Calculated properties

- WPt$_3$ (space group Pmmm): EAM (force field) (remark: without LO-TO splitting) highest phonon wavenumber at q = 0 (without LO–TO splitting) 156 cm^-1
- SrLi$_2$GeS$_2$Se$_2$ (space group C2): PET-OMat-S (machine-learned potential) formation energy from the elements -1.19 eV atom⁻¹
- Na$_2$SrSbF (space group P4/mmm), on the lattice of Na2SrBiF: DFT (PBEsol) calculated bandgap energy 0.81 eV
- chalcopyrite CuBSe$_2$: DFT (PBEsol) softest optical mode frequency at q = 0 (negative if unstable) 74.75 cm^-1, κ$_l$,avg (300 K) 8.576 W m-1 K-1, lattice thermal conductivity perpendicular to the c axis at 300 K 8.400 W m-1 K-1, average lattice thermal conductivity of the isotopically pure crystal at 300 K 8.928 W m-1 K-1
- Ru$_3$Ir$_2$Ag (space group P3m1): DFT (PBEsol) (remark: without LO-TO splitting) highest phonon wavenumber at q = 0 (without LO–TO splitting) 238 cm^-1
- ordered Mg$_{0.25}$Hg$_{0.25}$Zn$_{0.5}$Te (space group P3m1), -1% biaxial strain in the (0001) plane: PBE0 calculated bandgap energy 1.96 eV
- BaPdPO$_6$ (space group P312): rev-vdW-DF2 near-Fermi-level density of states (DOS, window half-width ≈ 0.2 eV) 0.580 states/eV per atom
- NbN (space group Fm-3m): DFT (r2SCAN) V/N 10.7 Å^3/atom [expt.: volume = 10.52 Å³/atom (diffraction)]
- Nb$_4$Cu (space group C2/m): DFT (PBEsol) (remark: without LO-TO splitting) highest phonon wavenumber at q = 0 (without LO–TO splitting) 212 cm^-1
- Mn$_2$FeB$_2$ (space group Cmmm): MGGAC net magnetic moment μ 1.44 Bohr magnetons per atom
- TaNi$_6$Cd (space group P4/mmm), on the lattice of TaNi6In: DFT (PBEsol) softest optical mode frequency at q = 0 (negative if unstable) 110.3 cm^-1
- ScAuO$_2$ (space group R$\bar{3}$m), +2% biaxial strain in the (0001) plane: DFT (r2SCAN) calculated lowest direct band-gap energy E$_{dir}$ 2.375 eV
- LaCN$_2$Br (space group P2$_1$/m), on the lattice of LaCN2Cl: DFT (PBEsol) calculated lowest direct band-gap energy E$_{dir}$ 3.494 eV
- Fr3CsBr4Cl4 (space group Amm2): hybrid DFT (HSE06) calculated lowest direct band-gap energy E$_{dir}$ 3.763 eV
- Pb$_4$SnS$_4$Se (space group R$\bar{3}$m), -1% biaxial strain in the (0001) plane: hybrid DFT (HSE06) calculated bandgap energy 0.42 eV
- Cr$_2$AlB (space group P6$_3$/mmc), -0.8% uniaxial strain along [11-20]: SevenNet-0 (machine-learned potential) (remark: without LO-TO splitting) highest phonon wavenumber at q = 0 (without LO–TO splitting) 884 cm^-1